r2SCAN predicts that BaCaTi2O6 (space group Amm2) (remark: without LO-TO splitting) has a highest phonon wavenumber at q = 0 (without LO–TO splitting) of 767 cm^-1. PW91 predicts that beta′-MgAg (remark: without LO-TO splitting) has a highest phonon wavenumber at q = 0 (without LO–TO splitting) of 193 cm^-1. r2SCAN predicts that CaF2 (space group Fm-3m) (remark: without LO-TO splitting) has a highest phonon wavenumber at q = 0 (without LO–TO splitting) of 327 cm^-1. Experiment gives CaF2 (Fm-3m) a highest zone-centre phonon of 323 cm⁻¹ (fluorite, single crystal, 300 K, Raman spectroscopy). PBE gives BeZnO2 (space group P3m1) (-1.5% (0001) biaxial strain) (remark: without LO-TO splitting) a highest phonon wavenumber at q = 0 (without LO–TO splitting) of 826 cm^-1. MACE-MPA-0 (machine-learned potential) predicts that Sr2NbSnO6 (space group P4/mmm) (remark: without LO-TO splitting) has a highest phonon wavenumber at q = 0 (without LO–TO splitting) of 596 cm^-1. PET-OMat-S (machine-learned potential) predicts that LiCr3O8 (space group Pnnm) (remark: not the ground state; without LO-TO splitting) has a highest phonon wavenumber at q = 0 (without LO–TO splitting) of 1030 cm^-1. PBE predicts that Cu2O (space group Pn-3m) (-1.5% axial strain in the [111] direction) (remark: without LO-TO splitting) has a highest phonon wavenumber at q = 0 (without LO–TO splitting) of 613 cm^-1. Measurements on unstrained Cu2O (cuprite, Pn-3m) find a highest zone-centre phonon of 605 cm⁻¹ (single crystal, infrared reflectance with Kramers-Kronig transformation). PBEsol predicts that InNaO (space group P-42m) (remark: without LO-TO splitting) has a highest phonon wavenumber at q = 0 (without LO–TO splitting) of 437 cm^-1. MACE-MPA-0+D3(BJ) (machine-learned potential) gives TiCO4 (space group P63mc) (remark: without LO-TO splitting) a highest phonon wavenumber at q = 0 (without LO–TO splitting) of 1051 cm^-1. SevenNet-0 (machine-learned potential) predicts that In2SeS (space group Pmn21) (remark: without LO-TO splitting) has a highest phonon wavenumber at q = 0 (without LO–TO splitting) of 264 cm^-1. PBE gives GaAlPSb (space group Pmm2) (remark: without LO-TO splitting) a highest phonon wavenumber at q = 0 (without LO–TO splitting) of 380 cm^-1. MACE-MPA-0 (machine-learned potential) predicts that AuPd3Sn4 (space group C2/m) (remark: without LO-TO splitting) has a highest phonon wavenumber at q = 0 (without LO–TO splitting) of 184 cm^-1.